Computed values

Formula & Space group & System & Method & Remark & Electron work function [eV] & experiment \\
\hline
Pt₂GeSi & Pmma & (100) surface plane, 5.0 Å slab & DFT-LDA & - & 5.08 & - \\
WMo₆ & C2/m & (110) surface plane, 4.3 Å slab & GGA-PBEsol & - & 4.39 & - \\
Co₂AgCu₂ & C2/m & (001) surface plane, 4.3 Å slab & GGA-PBEsol & - & 4.25 & - \\
Al₂Cu & P3̄m1 & (112̄0) surface plane, 5.7 Å slab & DFT-LDA & - & 4.60 & - \\
L12 Fe₃Pd & Pm3̄m & (111) surface plane, 6.5 Å slab & GGA-PBE & - & 4.71 & - \\
Bi₂InSbTe₆ & - & neutral Te monovacancy (V_Te) (site 5 of 6) in a sheet, 20 atoms/cell & GGA-PBE & doubtful & 4.71 & - \\
Ca₂ZnSn & Amm2 & (010) surface plane, 4.4 Å slab & DFT-LDA & - & 2.57 & - \\
CoAuSi2 & Pmn21 & (100) surface, 10.5 Å film & BLYP & - & 4.43 & - \\
Nb & Im-3m & (111) surface, 7.6 Å film & optB88-vdW & - & 3.95 & work function = 4.36 eV (bcc, single crystal, (111) face) \\
Rh & Fm-3m & (111) surface, 6.5 Å film & PW91 & - & 5.09 & work function = 5.4 eV (fcc, (111) face) \\
Ni₂Cu₃ & C2/m & (001) surface plane, 12.1 Å slab & r²SCAN & - & 4.49 & - \\
TaAsP & C2/m & (100) surface plane, 11.9 Å slab & GGA-PBE & - & 4.78 & - \\
gallium(II) selenide & - & neutral Ga monovacancy (V_Ga) (site 1 of 3) in a sheet, 36 atoms/cell & GGA-PBEsol & doubtful & 5.55 & - \\
Pt₂Ge₃ & Pnma & (001) surface plane, 9.3 Å slab & r²SCAN & - & 4.73 & - \\
NbCoNiSi₂ & I4̄m2 & (100) surface plane, 3.6 Å slab & GGA-PBEsol & - & 4.61 & - \\
W₂MoSi₆ & C222 & (001) surface plane, 13.3 Å slab & WC & - & 4.34 & - \\